Crystal & Symmetry & Case & Functional & Remark & Result & experiment \\
\hline
rhombohedral GaScB2O6 & R-3 & on the lattice of LuScB2O6 & HSE06 & - & theoretical smallest direct gap 5.779 eV; hole mass (harmonic mean over directions) 2.122 m_e & - \\
Pb2In2S3Po2 & P-3m1 & - & HSE06 & - & theoretical smallest direct gap 0.260 eV & - \\
Zn2AlBiO6 & R3 & - & PBEsol & - & theoretical smallest direct gap 0.601 eV & - \\
monoclinic Pb2H4O2SSe & Pc & - & DSH & - & theoretical smallest direct gap 2.632 eV & - \\
Se & C2/c & - & PBEsol+D3(BJ) & - & theoretical smallest direct gap 0.877 eV & Se (P3221): smallest direct gap 1.95 eV (at an unstated temperature) \\
monoclinic C10H8I2N2Pd & C2/c & - & r2SCAN+rVV10 & - & theoretical smallest direct gap 1.786 eV & - \\
rhombohedral Ca3SeO6 & R-3 & - & LAK & - & theoretical smallest direct gap 4.040 eV & - \\
rhombohedral TaLaMg2O6 & R-3 & at 5 GPa & HSE06 & - & theoretical smallest direct gap 5.978 eV; median energy of the optical transitions 10.44 eV & - \\
rhombohedral La2GeBr2 & R-3m & on the lattice of La2SnBr2 & DD-r2SCANH & - & theoretical smallest direct gap 1.447 eV & - \\
cubic copper(I) nitride & - & +1.6% biaxial strain in the (110) plane & PBEsol & doubtful: the gap is so narrow that the bands may be crossed or inverted & theoretical smallest direct gap 0.486 eV & Cu3N (Pm-3m): smallest direct gap 1.9 eV (direct Tauc gap, N-rich film sputtered in N2+Ar at 5.0 Pa, surface oxidised, transmission) \\
Sr3MgFe2O9 & P-3m1 & -4.5% biaxial strain in the (0001) plane, other dimensions held & PBEsol & - & theoretical smallest direct gap 0.622 eV & - \\
W2CrSe4Te2 & P3m1 & +0.75% biaxial strain in the (0001) plane & HSE06 & - & theoretical smallest direct gap 1.138 eV & - \\
orthorhombic AgCuC4N6 & Amm2 & -1% biaxial strain in the (001) plane & HSE06 & - & theoretical smallest direct gap 3.850 eV & - \\
orthorhombic HfBa2S4 & Pbam & - & HSE06 & - & theoretical smallest direct gap 2.402 eV & - \\
Bi2TeSe2 & C2/m & - & rev-vdW-DF2 & doubtful: the gap is so narrow that the bands may be crossed or inverted & theoretical smallest direct gap 0.143 eV & Bi2TeSe2 (alloy, R-3m): band gap 0.25 eV (ARPES at 10-80 K) \\
Ge4SSe3 & Pm & -2% uniaxial strain along [010] & PBE0 & - & theoretical smallest direct gap 2.158 eV & - \\
triclinic C4H5N3O2 & P1 & at 4 GPa & HSE12 & - & theoretical smallest direct gap 3.354 eV & - \\
rhombohedral Zr2HfS3Se3 & R3 & -1.5% uniaxial strain along [11-20] & sX-LDA & - & theoretical smallest direct gap 1.683 eV & - \\
tetragonal Be4KAs3 & P4/mmm & - & r2SCAN & - & theoretical smallest direct gap 1.234 eV & - \\
tetragonal CuAg3S2 & I41/a & - & DD-r2SCANH & - & theoretical smallest direct gap 1.950 eV; median energy of the optical transitions 4.874 eV & CuAg3S2 (jalpaite, I41/amd): band gap 1.05 eV (298 K, direct) \\
brannerite-type ZnV2O6 & C2/m & - & vdW-DF-C09 & - & theoretical smallest direct gap 2.297 eV & smallest direct gap 2.6 eV (powder, diffuse reflectance) \\
orthorhombic HgZn2S2Te & Imm2 & - & PBEsol & doubtful: the gap is so narrow that the bands may be crossed or inverted & theoretical smallest direct gap 0.141 eV & - \\
orthorhombic ordered Mg0.5Zn0.5S & Pmc21 & -3.6% uniaxial strain along [010] & M05-2X & - & theoretical smallest direct gap 5.977 eV & - \\
cubic calcium hydride & Fm-3m & +0.5% biaxial strain in the (001) plane & HSE06 & - & theoretical smallest direct gap 4.176 eV; energy relative to the unstrained cell 0.268 meV/atom; mean in-plane stress, positive in tension 0.551 GPa & - \\
triclinic CuLiMgSiSTe3 & P1 & - & r2SCANh & - & theoretical smallest direct gap 2.132 eV; median energy of the optical transitions 5.731 eV & - \\
monoclinic NbBi2CsSe6 & C2/m & - & HSE06 & - & theoretical smallest direct gap 1.279 eV & - \\
monoclinic InTlCl6 & C2 & -3.6% biaxial strain in the (001) plane, other dimensions held & HSE06+D3 & - & theoretical smallest direct gap 3.957 eV; energy relative to the unstrained cell 13.08 meV/atom; mean in-plane stress, positive in tension -2.212 GPa & - \\
ZrMo2O8 & P-3m1 & - & HSE06 & - & theoretical smallest direct gap 4.577 eV & - \\
monoclinic ordered Cu2CdSn0.5Si0.5SSe3 & Cm & +3% uniaxial strain along [001], other dimensions held & rev-vdW-DF2 & doubtful: the gap is so narrow that the bands may be crossed or inverted & theoretical smallest direct gap 0.017 eV & - \\
tetragonal ZnBe4Te5 & I-4m2 & - & HSE06 & - & theoretical smallest direct gap 2.615 eV; hole mass (harmonic mean over directions) 0.303 m_e & - \\
orthorhombic PdTl2F3Br & Amm2 & +4.5% shear strain between [001] and [100] & HSE06 & - & theoretical smallest direct gap 2.932 eV; energy relative to the unstrained cell 0.528 meV/atom; shear stress 0.157 GPa & - \\
tetragonal Ga6InP7 & I-4m2 & - & HSE06 & - & theoretical smallest direct gap 2.237 eV & - \\